Calculated properties

- HfZr2TiO8 [P-42m], +1.5% biaxial strain parallel to (001), zero out-of-plane strain: PBE (remark: doubtful) hole effective mass (harmonic mean over directions) 2.507 mₑ
- Zn2BiNbN4 [Pm]: PBE (remark: doubtful: it includes the strain energy of another functional's geometry) formation enthalpy -0.23 eV atom⁻¹
- Lu2In3Zn3 [Pmm2]: PET-OMAD-S (machine-learned potential) average volume per atom 20.2 Å³ per atom
- Zr2VCN2 [P3m1]: PET-OMAD-S (machine-learned potential) Hill-averaged shear modulus GH 147.9 GPa, Young's modulus (Voigt–Reuss–Hill average) 370.6 GPa, C11 425.3 GPa, C12 140.6 GPa, C13 175.8 GPa, C33 409.5 GPa
- LiVO2 [R-3m], [0001] axis strained uniaxially by -2%: PBEsol electronic DOS in a window of about ±0.2 eV centered on the Fermi energy 0.518 states/eV per atom, mean magnitude of the group velocity on the Fermi surface 2.848 10⁵ m/s, ΔE vs. the undeformed cell 2.707 meV/atom, applied uniaxial stress (σ > 0 for tension) -4.992 GPa
- Na2LaLuS4 [C2/m]: MACE-MPA-0 (machine-learned potential) formation enthalpy -1.84 eV atom⁻¹
- RuPt [P4/mmm], +0.8% biaxial strain in the (001) plane: LDA electronic DOS in a window of about ±0.2 eV centered on the Fermi energy 1.312 states/eV per atom, mean magnitude of the group velocity on the Fermi surface 4.916 10⁵ m/s, ΔE vs. the undeformed cell 2.675 meV/atom, mean in-plane normal stress in the tension-positive convention 3.670 GPa
- La3Sn4 [Cmcm], [010] axis strained uniaxially by -0.75%: PBE average volume per atom 31.3 Å³ per atom
- ordered Zr0.5Ti0.5O2 [Cmmm], sheared by +4.5% between the [100] and [010] axes: PBEsol ΔE vs. the undeformed cell 2.990 meV/atom, shearing stress (τ) 1.866 GPa
- SiSe2 [Ibam]: PET-OMAD-S+D3(BJ) (machine-learned potential) average volume per atom 24.7 Å³ per atom; vs experimental value: volume 28.25 Å³/atom (diffraction)
- GeBi2Te4 [R3m], +3% biaxial strain parallel to (0001): GFN1-xTB (tight binding) average volume per atom 28.9 Å³ per atom; vs experimental value: unstrained GeBi2Te4 (R-3m): volume 29.61 Å³/atom (diffraction)
- CrVO3 [R3c], +1% biaxial strain in the (0001) plane: PET-OMat-S (machine-learned potential) average volume per atom 10.6 Å³ per atom